Calculated properties

1. MgZnSe2 in P-4m2: r²SCAN calculated smallest valence-to-conduction band gap at the same k-point 2.440 eV
2. KMg<sub>4</sub>SbBi<sub>2</sub> in P4/mmm, #123, uniaxial strain ∥ [001]: +2.4%: HSE06 wavenumber of the lowest-lying optical phonon at the Brillouin zone centre (negative if imaginary) 41.26 cm^-1
3. Ag2Al2SO3 in Pc: PBEsol bulk modulus 87 GPa
4. WVSiGe<sub>3</sub> in Cm, #8: HISS+SOC electronic DOS in a window of about ±0.2 eV centered on the Fermi energy 0.268 states/eV per atom
5. Ca<sub>2</sub>FeCo<sub>3</sub>Si<sub>2</sub>P<sub>2</sub> in C2, #5, (001) in-plane biaxial strain of -1.2%: HSE06 calculated bandgap 0.00 eV
6. TeSe2 in C2, -2.25% biaxial strain in the (010) plane, other dimensions held: rev-vdW-DF2 E(ε) − E(0) 7.796 meV per atom, ⟨σ<sub>∥</sub>⟩ (tension positive) -2.110 GPa
7. Co<sub>2</sub>Al<sub>2</sub>SiGe in Imma, #74: HSE06 electronic DOS in a window of about ±0.4 eV centered on the Fermi energy 0.238 states/eV per atom, spin polarization near the Fermi level 10.69 %, highest spin moment of any atom 0.822 μ_B
8. zirconium tantalum nitride Zr<sub>2</sub>TaN<sub>3</sub> in Immm, #71: PBEsol+SOC electronic DOS in a window of about ±0.2 eV centered on the Fermi energy 0.360 states/eV per atom
9. Ti4CuAg in P4/mmm: MACE-MPA-0 (machine-learned potential) volume per atom 16.3 A^3/atom
10. SnMo<sub>2</sub>S<sub>5</sub>Se in Cm, #8: LDA volume per atom 19.5 A^3/atom
11. skippenite (Bi2Se2Te) in R-3m, +1.5% biaxial strain in the (0001) plane: LDA calculated bandgap 0.37 eV; vs experiment: unstrained Bi2Se2Te (alloy, R-3m): band gap = 0.25 eV (ARPES at 10-80 K)
12. HfS<sub>2</sub>BrCl in P1, #1: LDA hole conductivity effective mass (directional harmonic mean) 2.012 m_0